Simulation summary

r²SCAN predicts that Ru4Sr2Si2AsP [#38] (remark: without LO-TO splitting) has a highest Γ-point phonon frequency of 404 1/cm.
HSE06 gives LuY2LaO6 [#156] (remark: without LO-TO splitting) a highest Γ-point phonon frequency of 563 1/cm.
PBEsol gives VTaN2 [#36] (remark: without LO-TO splitting) a highest Γ-point phonon frequency of 679 1/cm.
MACE-MPA-0 (machine-learned potential) predicts that Zn4BeSSe4 [#160] (remark: without LO-TO splitting) has a highest Γ-point phonon frequency of 519 1/cm.
r²SCAN predicts that Sn2LiI5 [#5] (+1% uniaxial strain along [100]) (remark: without LO-TO splitting) has a highest Γ-point phonon frequency of 209 1/cm.
r²SCAN gives TaNaLi2S4 [#111] (+1.5% biaxial strain in the (001) plane) (remark: without LO-TO splitting) a highest Γ-point phonon frequency of 443 1/cm.
MACE-MPA-0 (machine-learned potential) gives Pb3GeSi10 [#160] (remark: without LO-TO splitting) a highest Γ-point phonon frequency of 416 1/cm.
PBEsol predicts that FeNi4 [Immm] (remark: without LO-TO splitting) has a highest Γ-point phonon frequency of 280 1/cm.
r²SCAN predicts that Al2GaN3 [#21] (remark: without LO-TO splitting) has a highest Γ-point phonon frequency of 788 1/cm.
GFN1-xTB (tight binding) predicts that Ge3Si2 [#166] (+3% biaxial strain in the (0001) plane) (remark: without LO-TO splitting) has a highest Γ-point phonon frequency of 367 1/cm.
r²SCAN gives Bi3AgO6 [#10] (remark: without LO-TO splitting) a highest Γ-point phonon frequency of 576 1/cm.
PBEsol gives SnZnBeSiP4 [#82] (remark: without LO-TO splitting) a highest Γ-point phonon frequency of 539 1/cm.
EAM (force field) gives CuPd2Fe [#123] (+1.5% uniaxial strain along [001], other dimensions held) (remark: without LO-TO splitting) a highest Γ-point phonon frequency of 236 1/cm.
PBEsol gives InAuPd [#74] (on the lattice of NiAuIn) (remark: without LO-TO splitting) a highest Γ-point phonon frequency of 297 1/cm.
PET-OMat-S (machine-learned potential) predicts that Ta6Mn4CoPd [I4/mmm] (remark: without LO-TO splitting) has a highest Γ-point phonon frequency of 283 1/cm.
r²SCAN gives La4NiPt3Si4 [C2] (at 1 GPa) (remark: without LO-TO splitting) a highest Γ-point phonon frequency of 331 1/cm.
PET-OMat-S (machine-learned potential) gives AlAgIrNb [#216] (remark: without LO-TO splitting) a highest Γ-point phonon frequency of 239 1/cm.
HSE06 predicts that CdPd [#221] (remark: without LO-TO splitting) has a highest Γ-point phonon frequency of 159 1/cm.
PBEsol gives Al3Au4 [#71] (on the lattice of Pd4Al3) (remark: without LO-TO splitting) a highest Γ-point phonon frequency of 372 1/cm.
r²SCAN gives AlGaPN [#25] (remark: without LO-TO splitting) a highest Γ-point phonon frequency of 579 1/cm.
PBEsol predicts that ZnNaAsO4 [#82] (+2% uniaxial strain along [100], other dimensions held) (remark: without LO-TO splitting) has a highest Γ-point phonon frequency of 805 1/cm.
rVV10 predicts that CuBrCl [P21/m] (remark: without LO-TO splitting) has a highest Γ-point phonon frequency of 265 1/cm.
PBEsol gives Nb2SrBa3O9 [#164] (-4.5% biaxial strain in the (10-10) plane) (remark: without LO-TO splitting) a highest Γ-point phonon frequency of 848 1/cm.
PBEsol predicts that Sc2Se [P4/nmm] (on the lattice of Sc2S) (remark: without LO-TO splitting) has a highest Γ-point phonon frequency of 295 1/cm.
r²SCAN predicts that Pb2CaSrTeS3 [#6] (on the lattice of SrCaSn2TeS3) (remark: without LO-TO splitting) has a highest Γ-point phonon frequency of 234 1/cm.
PET-MAD-S 1.6 (machine-learned potential) predicts that CuLuSe2 [#166] (remark: without LO-TO splitting) has a highest Γ-point phonon frequency of 303 1/cm.
PET-OMat-S+D3(BJ) (machine-learned potential) gives AgYTe2 [#10] (remark: without LO-TO splitting) a highest Γ-point phonon frequency of 187 1/cm.
r²SCAN predicts that CdO [I4/m] (+3.6% uniaxial strain along [100]) (remark: without LO-TO splitting) has a highest Γ-point phonon frequency of 552 1/cm. In experiments on unstrained CdO (rocksalt, Fm-3m), the highest zone-centre phonon is 262 cm⁻¹ (infrared measurements).
optPBE-vdW gives Nb2Pb2O7 [#12] (remark: doubtful: it relaxed to a cell whose proportions differ from the given one's by over 8%; without LO-TO splitting) a highest Γ-point phonon frequency of 836 1/cm.
PBEsol gives Sc3CdN [#221] (remark: without LO-TO splitting) a highest Γ-point phonon frequency of 441 1/cm.
r²SCAN gives Ag2LaZn [#166] (remark: without LO-TO splitting) a highest Γ-point phonon frequency of 153 1/cm.
r²SCAN gives CuO [#131] (-1.6% uniaxial strain along [100]) (remark: without LO-TO splitting) a highest Γ-point phonon frequency of 533 1/cm. Experiment gives unstrained CuO (monoclinic (tenorite), C2/c) a highest zone-centre phonon of 625 cm⁻¹ (powder, 300 K, Raman spectroscopy).